DFT results

Crystal; Space group; Case; Method; Remark; Result; experimental value
In4Al3As4P3; R3m; -; PET-OMAD-S (machine-learned potential); -; "C44 26.99 GPa; Poisson's ratio from the Hill-averaged bulk and shear moduli 0.292; hardness (Vickers, empirical estimate) 4.672 GPa; polycrystalline longitudinal sound velocity 4.849 km s⁻¹; polycrystalline transverse sound velocity 2.628 km s⁻¹; Debye temperature from elastic constants 299.8 K"; -
Ta3W2; I4/mmm; -; r2SCAN; -; ΔE_f -0.1 eV per atom; -
TiGe3; Cmcm; -; MACE-MPA-0 (machine-learned potential); -; ΔE_f -0.2 eV per atom; -
Sb2Se2Te; R-3m; uniaxial strain ε = -2% along [0001]; HSE06+D3; -; calculated band gap E_g 0.7 eV; -
Bi3Se4; R-3m; uniaxial strain ε = -2% along [0001]; GFN1-xTB (tight binding); doubtful: it relaxed to a cell whose proportions differ from the given one's by over 8%; volume per atom 26 Å³/atom; unstrained Bi3Se4 (R-3m): volume = 29.67 Å³/atom (diffraction)
Sr4OSe3; P4/mmm; -; SevenNet-0 (machine-learned potential); -; "C44 21.36 GPa; Poisson's ratio from the Hill-averaged bulk and shear moduli 0.257; polycrystalline longitudinal sound velocity 4.206 km s⁻¹; polycrystalline transverse sound velocity 2.406 km s⁻¹; Debye temperature from elastic constants 261.2 K"; -
Zn2PtSn; Cmc21; -; r2SCAN; -; ΔE_f -0.3 eV per atom; -
SrMg2Pt; Cmcm; -; LAK; doubtful: it includes the strain energy of another functional's geometry; ΔE_f -0.7 eV per atom; -
PbZnSeTe; P3m1; -; PET-OMAD-S (machine-learned potential); -; ΔE_f -0.3 eV per atom; -
Fe5Sn; Cmmm; -; WC; -; net spin moment 2.0 μB/atom; -
CaYAu2Sn2; P-3m1; -; r2SCAN+D3(BJ); -; volume per atom 24 Å³/atom; -
Ba2HfSnS6; Pmn2_1; -; r2SCAN; -; average electron effective mass 0.39 m₀; -